Calculated properties

| formula | symmetry | case | theory | remark | result | measured |
|---|---|---|---|---|---|---|
| 3R-MoS2 | R3m | sheet, 2 layers | DFT (LDA) | - | cleavage energy 0.38 J m-2 | - |
| VGaTe₄ | P2/m, No. 10 | neutral Ga antisite on the Te site (next to 1 Ga and 2 V), 24-atom simulation cell | optB88-vdW | - | DOS near EF (about ±0.4 eV) 0.567 states/eV per atom; spin polarization around the Fermi energy -0.44 %; total spin magnetic moment of the cell 1.079 Bohr magnetons; highest spin moment of any atom 1.691 Bohr magnetons | - |
| Pt2GeSi | P21/m | (010) surface, 7.3 Å film | BLYP | - | DOS near EF (about ±0.2 eV) 0.409 states/eV per atom | - |
| Al₂NiCo | P2₁, No. 4 | (100) surface, film thickness 9.1 Å | optB88-vdW | - | DOS near EF (about ±0.2 eV) 0.587 states/eV per atom | - |
| half-Heusler PbAuY | - | - | DFT-PBEsol | - | formation enthalpy -0.77 eV atom⁻¹ | - |
| Ti₂SnO₆ | C2, No. 5 | neutral Li in an interstitial position, 36-atom simulation cell | PW91+U | - | total spin magnetic moment of the cell 0.998 Bohr magnetons; highest spin moment of any atom 0.296 Bohr magnetons | - |
| Cd₂SnSe₂Te | P-3m1, No. 164 | - | DFT-PBEsol | - | volume 25.2 A^3/atom | - |
| antimony trisulfide (Sb₂S₃) | R-3m, No. 166 | neutral S vacancy (3-fold site), -0.5% biaxial (0001) strain, 35-atom supercell, Sb-rich conditions | PBEsol+D3(BJ) | doubtful: it includes the strain energy of another functional's geometry | E_f 1.05 eV | - |
| AlInN₂ | P3m1, No. 156 | neutral N vacancy (next to 1 Al and 3 In), 36 atoms per supercell, pure elements as reference | MACE-MPA-0 (machine-learned potential) | - | E_f 1.14 eV | - |
| SrHfO3 | Pnma | (100) surface, 11.6 Å film | r2SCANh | - | theoretical minimum direct energy gap 4.991 eV | SrHfO3 (Pnma): band gap 6.1 eV (film, spectroscopic ellipsometry) |
| Zr₃C | P6₃22, No. 182 | - | MACE-MPA-0 (machine-learned potential) | - | C44 35.53 GPa; maximum phonon frequency at Γ (simulation cell) 440.4 cm^-1; Poisson's ratio from the Hill-averaged bulk and shear moduli 0.343; polycrystalline longitudinal sound velocity 5.109 km/s; transverse sound velocity vt of the polycrystalline aggregate 2.498 km/s; elastic Debye temperature θD 314.0 K | - |
| α-cristobalite germanium dioxide | P4₁2₁2, No. 92 | (001) surface, film thickness 9.1 Å | HSE06@PBE | - | theoretical bandgap energy 3.68 eV | bulk GeO2 (rutile, P42/mnm): band gap 4.68 eV |